DFT results

## WTa₃SSe₇ in P3m1
DFT-LDA results
density of states within about 0.4 eV of the Fermi level: 0.501 states/eV per atom

## alpha-MoGe₂, [001] axis strained uniaxially by +2%
DFT (PBE) results
density of states within about 0.4 eV of the Fermi level: 0.165 states/eV per atom
energy relative to the unstrained cell: 5.453 meV/atom
uniaxial stress, positive in tension: 5.418 GPa

## NbO₂ in C2/m
WC results
density of states within about 0.4 eV of the Fermi level: 0.326 states/eV per atom

## Zr₂Ti₄NbN₇ in R-3m, +0.5% (0001) biaxial strain
DFT-LDA results
density of states within about 0.4 eV of the Fermi level: 0.405 states/eV per atom

## Li2CuMn3O8 in R-3m
RPBE results
remark: doubtful
density of states within about 0.4 eV of the Fermi level: 0.267 states/eV per atom
spin polarisation near the Fermi level: 29.97 %

## TiRu₃O₈ in C2/m, [001] axis strained uniaxially by -2%
r2SCAN meta-GGA results
density of states within about 0.4 eV of the Fermi level: 0.631 states/eV per atom
energy relative to the unstrained cell: 1.585 meV/atom
uniaxial stress, positive in tension: -2.216 GPa

## VTaNbC3 in P-3m1, P-3m1 order with 33% unlike pairs
DFT (PBEsol) results
density of states within about 0.4 eV of the Fermi level: 0.405 states/eV per atom
energy relative to the P3m1 order: -0.839 meV/atom

## TaNbCo4 in P-6m2, no spin
DFT-LDA results
density of states within about 0.4 eV of the Fermi level: 1.504 states/eV per atom

## Ir2CoNi5Si8 in Pm, +4.5% biaxial strain in the (001) plane
DFT (PBE) results
density of states within about 0.4 eV of the Fermi level: 0.355 states/eV per atom
energy relative to the unstrained cell: 42.05 meV/atom
mean in-plane stress, positive in tension: 10.56 GPa

## Co₃S₄ in Fd-3m
DFT (PBE) results
density of states within about 0.4 eV of the Fermi level: 0.605 states/eV per atom

## InB₇P₅As₃ in Cm
DFT (PBEsol) results
density of states within about 0.4 eV of the Fermi level: 0.060 states/eV per atom

## HfNi₆Ge₃Si₃ in P-6m2, -0.75% (0001) biaxial strain
DFT (PBEsol) results
density of states within about 0.4 eV of the Fermi level: 0.562 states/eV per atom
energy relative to the unstrained cell: 1.785 meV/atom
mean in-plane stress, positive in tension: -2.664 GPa

## CuNiSe2 in P3m1, +1% biaxial strain in the (0001) plane
DFT-LDA results
density of states within about 0.4 eV of the Fermi level: 0.583 states/eV per atom

## ordered ScTaAl₁.₅Ga₀.₅Si₂ in C2
r2SCAN meta-GGA results
density of states within about 0.4 eV of the Fermi level: 0.590 states/eV per atom

## HfTi2TaSi8 in Pm, at 4 GPa
r2SCAN meta-GGA results
density of states within about 0.4 eV of the Fermi level: 0.329 states/eV per atom

## Nb3MoS7Se in P3m1
GFN1-xTB (tight binding) results
density of states within about 0.4 eV of the Fermi level: 0.742 states/eV per atom

## spinel HgCr₂S₄, uniaxial [110] strain of -3%, laterally clamped
DFT (PBEsol) results
density of states within about 0.4 eV of the Fermi level: 0.237 states/eV per atom
spin polarisation near the Fermi level: 83.57 %
largest spin moment on one atom: 2.842 μB
energy relative to the unstrained cell: 8.003 meV/atom
uniaxial stress, positive in tension: -4.308 GPa
observed: unstrained HgCr2S4 (Fd-3m): ordered moment 2.7 μB (for Cr, 1.5 K, neutron powder diffraction)

## Fe₃CoPt₄Ag₄ in Pmm2
DFT (PBEsol) results
density of states within about 0.4 eV of the Fermi level: 0.901 states/eV per atom
spin polarisation near the Fermi level: -65.11 %
largest spin moment on one atom: 3.316 μB

## WMo2N3 in C2/m, +5.4% shear strain between [100] and [010]
DFT (PBEsol) results
density of states within about 0.4 eV of the Fermi level: 0.459 states/eV per atom
energy relative to the unstrained cell: 24.75 meV/atom
shear stress: 14.94 GPa

## delta3-MoN, -2% (0001) biaxial strain
DFT (PBEsol) results
density of states within about 0.4 eV of the Fermi level: 0.420 states/eV per atom
mean in-plane stress, positive in tension: -14.20 GPa

## Nb₃WO₈ in P2/m
SCAN results
density of states within about 0.4 eV of the Fermi level: 0.409 states/eV per atom

## Ru₃IrO₈ in C2/m, -1.5% (001) biaxial strain
BLYP results
density of states within about 0.4 eV of the Fermi level: 0.609 states/eV per atom
energy relative to the unstrained cell: 4.594 meV/atom
mean in-plane stress, positive in tension: -4.381 GPa

## NbW₃S₈ in Cmcm
PBE+D3(BJ) results
remark: doubtful
density of states within about 0.4 eV of the Fermi level: 0.252 states/eV per atom

## Zr₄Co₇Ge₆ in Im-3m, +1.6% (001) biaxial strain
DFT (PBEsol) results
density of states within about 0.4 eV of the Fermi level: 0.513 states/eV per atom
energy relative to the unstrained cell: 7.168 meV/atom
mean in-plane stress, positive in tension: 5.114 GPa

## L10 FePd, ferromagnetic configuration
vdW-DF-C09 results
density of states within about 0.4 eV of the Fermi level: 0.732 states/eV per atom
spin polarisation near the Fermi level: -60.03 %
largest spin moment on one atom: 2.853 μB
observed: FePd (P4/mmm): ordered moment 3.01 μB (for Fe, extrapolated from room temperature to 0 K, by neutron diffraction)

## TaW₂Co₈Ni in Pmm2
DFT (PBEsol) results
density of states within about 0.4 eV of the Fermi level: 0.834 states/eV per atom
largest spin moment on one atom: 0.000 μB

## TaW₃S₄Se₄ in P3m1, [1-100] axis strained uniaxially by -1.5%
r2SCAN meta-GGA results
density of states within about 0.4 eV of the Fermi level: 0.186 states/eV per atom

## Cd₂PbO₄ in Pbam
DFT (PBE) results
density of states within about 0.4 eV of the Fermi level: 0.029 states/eV per atom

## Hf₂Ti₃VN₆ in Cm, [001] axis strained uniaxially by +0.5%
DFT (PBE) results
density of states within about 0.4 eV of the Fermi level: 0.402 states/eV per atom

## Ti₂NbN₃ in C2/m, +2.4% shear deformation between [010] and [100]
r2SCAN meta-GGA results
density of states within about 0.4 eV of the Fermi level: 0.408 states/eV per atom

## ordered Sn₁.₂₅Si₀.₇₅C in Pm, cell parameters taken from Ge₅Si₃C₄
PBE+rVV10L results
density of states within about 0.4 eV of the Fermi level: 0.109 states/eV per atom

## lautite (CuAsS), +0.5% (010) biaxial strain
DFT-LDA results
density of states within about 0.4 eV of the Fermi level: 0.101 states/eV per atom
energy relative to the unstrained cell: 0.366 meV/atom
mean in-plane stress, positive in tension: 0.744 GPa